Simulation summary

We ran r2SCAN on tetragonal Sc4Zr4C7 (space group I4/mmm) (remark: the magnetic order is undecided) and found that its largest atomic moment is 0.04 μB, its magnetisation is 0.06 T and its size of the spin polarisation at Fermi level is 2 %.
We ran r2SCAN+U+rVV10 on orthorhombic Cu23O12 (space group P222) (remark: the magnetic order is undecided) and found that its largest atomic moment is 0.16 μB, its magnetisation is 0.03 T, its size of the spin polarisation at Fermi level is 71 % and its lead of parallel spins over the best other order is 0.0 meV per magnetic atom.
When Ba3Sc2Cr2As2O5 (space group I4/mmm) is calculated with r2SCAN, the largest atomic moment is 3.19 μB, the magnetisation is 0.00 T, the size of the spin polarisation at Fermi level is 0.00 % and the lead of parallel spins over the best other order is -81 meV per magnetic atom.
When orthorhombic Mg4NiO5 (space group Fdd2) is calculated with r2SCAN, the largest atomic moment is 1.64 μB and the lead of parallel spins over the best other order is -3 meV per magnetic atom.
We ran r2SCANh on monoclinic La11TcTe11S6I (space group Cm) (remark: the magnetic order is undecided) and found that its largest atomic moment is 0.79 μB and its magnetisation is 0.01 T.
When NbMoPt6 (space group P4/mmm) is calculated with r2SCAN+rVV10 (remark: the magnetic order is undecided), the largest atomic moment is 0.60 μB, the magnetisation is 0.07 T, the size of the spin polarisation at Fermi level is 16 % and the lead of parallel spins over the best other order is 0.0 meV per magnetic atom.
When hexagonal CsTa8Si8N20 (space group P-6m2) is calculated with r2SCAN (remark: the magnetic order is undecided), the largest atomic moment is 0.06 μB, the magnetisation is 0.04 T and the size of the spin polarisation at Fermi level is 64 %.
When monoclinic CdFe15TiGe7O32 (space group Cm) is calculated with r2SCAN+U, the largest atomic moment is 3.49 μB, the magnetisation is 0.00 T and the lead of parallel spins over the best other order is -11 meV per magnetic atom.
We ran r2SCAN on orthorhombic PaMnSi (space group Pnma) and found that its largest atomic moment is 3.07 μB, its magnetisation is 0.00 T, its size of the spin polarisation at Fermi level is 0.00 % and its lead of parallel spins over the best other order is -5.6 meV per magnetic atom.
When Co3Cu5In16 (space group P4/mmm) is calculated with r2SCAN, the largest atomic moment is 1.17 μB, the magnetisation is 0.00 T and the size of the spin polarisation at Fermi level is 0.00 %.
We ran r2SCAN+U on monoclinic KNaMnAs2O6 (space group P2_1) and found that its largest atomic moment is 4.08 μB, its magnetisation is 0.00 T and its lead of parallel spins over the best other order is -2.8 meV per magnetic atom.
Experimentally, BiFeO3 (rhombohedral, R3c) has a saturation magnetisation of 0.00616 T (film, weak ferromagnetism, from M-H loop). Experimentally, BiFeO3 (rhombohedrally distorted perovskite, R3c) has an ordered moment of 4.11 μB (single crystal, for Fe). We ran r2SCAN+U+rVV10 on super-tetragonal BiFeO3 and found that its largest atomic moment is 3.73 μB, its magnetisation is 0.00 T and its lead of parallel spins over the best other order is -147 meV per magnetic atom.
We ran r2SCAN on CaMn2As2 (space group P-3m1) and found that its largest atomic moment is 4.05 μB, its magnetisation is 0.00 T and its lead of parallel spins over the best other order is -329 meV per magnetic atom.
We ran r2SCAN on orthorhombic MnCo5Pt4 (space group Cmcm) and found that its largest atomic moment is 3.76 μB, its magnetisation is 1.33 T, its size of the spin polarisation at Fermi level is 49 % and its lead of parallel spins over the best other order is 71 meV per magnetic atom.
When Mn3Ga7 (space group C2/m) is calculated with r2SCAN, the largest atomic moment is 3.40 μB, the magnetisation is 0.22 T and the size of the spin polarisation at Fermi level is 9 %.
We ran r2SCAN+rVV10 on orthorhombic KBa2As (space group Cmcm) and found that its largest atomic moment is 0.06 μB, its magnetisation is 0.00 T, its size of the spin polarisation at Fermi level is 0.00 % and its lead of parallel spins over the best other order is -6.4 meV per magnetic atom.